First-principles data

We ran DD-RSH-CAM on Mg5Se3Te2 (#44) and found that its calculated band gap is 3.36 eV.
We ran WC on CuRh2Pt (#119) and found that its calculated band gap is 0.00 eV.
We ran optB88-vdW on TaCrC (P3m1) (+1.5% biaxial strain in the (11-20) plane) and found that its calculated band gap is 0.00 eV.
When CV2 (P-3m1) is calculated with HSE12, the calculated band gap is 0.00 eV. Experimentally, VC0.5 (alloy, orthorhombic, Pbcn) has a band gap of 0 eV (a metal, no gap).
We ran DFT-HSE06 on Ba2ScAgO4 (#123) and found that its calculated band gap is 3.22 eV.
When Ga5BP6 (#25) (cell parameters taken from Ga5BAs6) is calculated with HISS+SOC, the calculated band gap is 2.17 eV.
We ran HISS on LaGa6Si (P4/mmm) (on the lattice of LaGa6Al) and found that its calculated band gap is 0.00 eV.
We ran DFT-HSE06 on zinc-blende AlN (+3.38% [110]/[001] shear strain) and found that its calculated band gap is 4.47 eV. When unstrained AlN (zincblende, F-43m) is measured, the band gap is 5.4 eV (298 K).
We ran HISS on La2NiZnSi2 (Pmm2) and found that its calculated band gap is 0.00 eV.
When ScBrI2 (#12) (pressure: 3 GPa) is calculated with r2SCAN+D3(BJ), the calculated band gap is 1.43 eV.
When Cu2HgSnS4 (I-42m) (-0.8% uniaxial strain along [100]) is calculated with DFT-HSE06, the calculated band gap is 0.82 eV. Experiment gives unstrained Cu2HgSnS4 (I-42m) an optical gap of 0.9 eV (at an unstated temperature).
When Ta5V (P4/mmm) (+3% uniaxial strain along [110]) is calculated with OFR2, the calculated band gap is 0.00 eV.